formula & symmetry & system & functional & remark & result & lab value \\
\hline
TiFe$_{3}$Co$_{2}$ & Cmmm & -2% isotropic strain within the (010) plane & PBE & doubtful & unit cell dimension a 3.924 angstrom; b 12.36 angstrom; unit-cell edge length c 2.892 angstrom; volumetric mass density 7.892 g cm⁻³; mean nearest-neighbor separation 2.438 angstrom; minimum distance from Co to its nearest neighbors 2.438 angstrom & - \\
Al$_{4}$PAs$_{2}$Sb & Cm & - & PET-OMAD-S (machine-learned potential) & - & Debye temperature from elastic constants 354.5 K & - \\
α-NaS & P-62m & -1% biaxial strain in the (0001) plane & PBE & - & m$_{e}$* 0.38 m_0 & - \\
ordered Hf$_{0.5}$Zr$_{0.5}$S$_{2}$ & P$\bar{4}$m2 & - & PET-OMAD-S (machine-learned potential) & - & volume 19.9 Å^3/atom & - \\
NdCoGa$_{3}$ & Pm$\bar{3}$m & - & PBE & - & volume 17.9 Å^3/atom & - \\
AsAlN2 & P3m1 & on the lattice of InAlN2 & r2SCAN & - & average DOS within approximately ±0.2 eV of the Fermi level 0.237 states/eV per atom & - \\
ordered Sn$_{0.75}$Si$_{0.25}$C & P$\bar{4}$3m & -1.6% isotropic strain within the (001) plane & LAK & - & directional harmonic mean hole mass ⟨1/m$_{h}$*⟩⁻¹ 0.495 m_0; energy relative to the unstrained structure 6.770 meV atom⁻¹; average in-plane stress (tensile positive) -4.651 GPa & - \\
tetragonal zircon BiVO$_{4}$ & I4$_{1}$/amd & uniaxial [110] strain of +2.4% & PBE & - & volume 14.8 Å^3/atom & unstrained BiVO4 (I41/amd): volume = 14.63 Å³/atom (diffraction) \\
Ba2ZrTiO6 & P4/mmm & +2% uniaxial strain along [110] & PBEsol & - & energy relative to the unstrained structure 4.216 meV atom⁻¹; uniaxial stress (tension positive) 5.029 GPa & - \\
tetragonal Mo$_{2}$N & - & uniaxial [001] strain of +1% & LDA & - & unit cell dimension a 4.178 angstrom; unit-cell edge length c 7.987 angstrom; volumetric mass density 9.807 g cm⁻³; mean nearest-neighbor separation 2.072 angstrom; minimum distance from N to its nearest neighbors 2.072 angstrom; maximum distance from N to its first-shell neighbors 2.091 angstrom & unstrained Mo2N (tetragonal, I41/amd): a = 4.21, c = 8.06 Å; unstrained Mo2N (β, tetragonal, I41/amd): density = 9.3 g/cm³ \\
cubic perovskite NaNbO$_{3}$ & - & - & HSE06 & - & computed direct gap E$_{g}$,dir 3.841 eV & NaNbO3 (Pbcm): smallest direct gap = 4.45 eV (295 K, spectroscopic ellipsometry) \\
ReSeTe & P-6m2 & - & PBE+D3(BJ) & - & average DOS within approximately ±0.2 eV of the Fermi level 0.855 states/eV per atom; electron spin polarization in an energy window around E$_{F}$ 13.38 %; maximum spin magnetic moment on a single atom 0.535 μB & - \\
Sn$_{2}$GeSe$_{6}$ & P$\bar{3}$1m & - & r2SCAN+D3(BJ) & - & computed direct gap E$_{g}$,dir 1.030 eV & - \\
ThIrAl & P$\bar{6}$2m & - & r2SCAN & - & average DOS within approximately ±0.2 eV of the Fermi level 0.534 states/eV per atom & - \\
PbSc$_{2}$TiO$_{6}$ & R32 & - & LDA & - & volume 12.1 Å^3/atom & - \\
Bi$_{2}$ScAlO$_{6}$ & P4/mmm & - & r2SCAN & - & volume 12.0 Å^3/atom & - \\
MoSeTe & P6$_{3}$mc & - & MS2 & - & computed bandgap 0.74 eV & - \\
Gd$_{2}$PbGe$_{2}$ & P4/mbm & - & PBE+U & - & formation energy per atom -0.64 eV atom⁻¹ & - \\
CsBi2 & Fd-3m & - & SevenNet-l3i5 (machine-learned potential) & - & volume 39.5 Å^3/atom & - \\
CoMoS2Se2 & Cm & - & PBE & doubtful: it includes the strain energy of another functional's geometry & formation energy per atom -0.38 eV atom⁻¹ & - \\
Y$_{2}$Sc$_{2}$InN$_{5}$ & C2/m & - & HSE03 & - & computed bandgap 1.55 eV & - \\
CsCu3S2 & P-3m1 & -1.5% uniaxial strain along [1-100] & WC & doubtful & m$_{e}$* 0.47 m_0 & - \\
NaSn$_{3}$ & Pm$\bar{3}$m & uniaxial [001] strain of -1.2% & PW91 & - & average DOS within approximately ±0.2 eV of the Fermi level 0.432 states/eV per atom & - \\
LuNi$_{2}$Si$_{2}$ & I4/mmm & -3% isotropic strain within the (001) plane & PET-MAD-S 1.6 (machine-learned potential) & - & softest optical mode frequency at q = 0 (negative if unstable) 138.9 cm⁻¹ & - \\